indium vanadate (Pnc2) / PBEsol / V/N 11 Å3/atom; vs observed: InVO4 (Cmcm): volume 13.53 Å³/atom (diffraction)